## Fe₆GaBi in No. 187, FM
DFT-PBEsol results
ΔHf: 0.16 eV/atom

## Ti3VC2N2 in Cm
optB88-vdW results
remark: doubtful: it includes the strain energy of another functional's geometry
ΔHf: -1.34 eV/atom

## Pt₂GaBi in No. 59
DFT-PBE results
remark: doubtful: it includes the strain energy of another functional's geometry
ΔHf: -0.42 eV/atom

## Sr₂HfGeO₆ in No. 225
DFT (r2SCAN) results
ΔHf: -3.08 eV/atom

## BaAg₂O₂ in No. 141
DFT (r2SCAN) results
ΔHf: -1.28 eV/atom

## InGaTeSe in No. 46
RPBE results
remark: doubtful: it includes the strain energy of another functional's geometry
ΔHf: -0.37 eV/atom

## PtNiCuAl in No. 99
DFT-PBE results
remark: doubtful: it includes the strain energy of another functional's geometry
ΔHf: -0.32 eV/atom

## LiGaO₂ in No. 123
revTPSS results
remark: doubtful: it includes the strain energy of another functional's geometry
ΔHf: -1.88 eV/atom

## BAs in P63/mmc
revTPSS results
ΔHf: 0.90 eV/atom

## HfTi3Si4 in Pmmm
WC results
remark: doubtful: it includes the strain energy of another functional's geometry
ΔHf: -0.57 eV/atom

## AlInN₂ in No. 6, Pm-type order, 56% pairs of dissimilar atoms
SCAN results
remark: doubtful: it includes the strain energy of another functional's geometry
ΔHf: -0.50 eV/atom

## Co₅Ag₂Cu in No. 156
DFT (LDA) results
ΔHf: 0.29 eV/atom

## ScInN2 in C2/m
DFT-PBE results
remark: doubtful: it includes the strain energy of another functional's geometry
ΔHf: -0.74 eV/atom

## VO₂ in No. 74
DFT-PBEsol results
remark: doubtful: it includes the strain energy of another functional's geometry
ΔHf: -2.40 eV/atom
observed: VO2 (α): formation enthalpy -715.5 kJ/mol (298 K)

## K2Ni3ZrF12 in R-3m
PBE+U results
ΔHf: -2.98 eV/atom

## CaNi₄Si in No. 191
DFT-PBE results
ΔHf: -0.38 eV/atom

## Fe2Ge in P63/mmc
MACE-MPA-0 (machine-learned potential) results
ΔHf: -0.04 eV/atom

## HfTi₃Si₂Ge₂ in No. 6
PW91 results
ΔHf: -0.65 eV/atom

## Ti₃Pt in No. 223
DFT-PBE results
ΔHf: -0.65 eV/atom

## CuY₃S₃TeSe in No. 174
PET-OMat-S (machine-learned potential) results
ΔHf: -1.26 eV/atom

## VSnSe₄ in No. 164
r2SCAN+rVV10 results
remark: doubtful: it includes the strain energy of another functional's geometry
ΔHf: -0.58 eV/atom

## KNbO₃ in No. 12
SevenNet-0 (machine-learned potential) results
ΔHf: -2.40 eV/atom
observed: KNbO3 (orthorhombic perovskite, Amm2): formation enthalpy -1336 kJ/mol, or -2.769 eV/atom (powder, 298 K, oxide melt solution calorimetry with thermochemical cycle)

## Hf3Si3N8 in R-3m
PET-MAD-S 1.6+D3(BJ) (machine-learned potential) results
ΔHf: -1.29 eV/atom

## Ni₃PdGe₄ in No. 6
DFT-PBEsol results
ΔHf: -0.39 eV/atom

## CuAg₂TeS₃Cl in No. 8
DFT-PBE results
ΔHf: -0.19 eV/atom

## Pd₃PtGe₂Ga₂ in No. 6
SevenNet-l3i5 (machine-learned potential) results
ΔHf: -0.54 eV/atom

## Sc₄Co₄Zn₃In in No. 38
DFT-PBE results
ΔHf: -0.27 eV/atom

## HfCo6Ge4Si2 in P-6m2
MACE-MPA-0 (machine-learned potential) results
ΔHf: -0.40 eV/atom

## Ba2TiPbO6 in Amm2
TPSS results
remark: doubtful: it includes the strain energy of another functional's geometry
ΔHf: -2.46 eV/atom

## BaSrTiSnO₆ in No. 47
DFT (r2SCAN) results
remark: doubtful: it includes the strain energy of another functional's geometry
ΔHf: -2.97 eV/atom

## CSi₉ in No. 160
WC results
ΔHf: 0.19 eV/atom

## Gd₁₂Fe₂In₃ in No. 139
PBE+U results
ΔHf: -0.19 eV/atom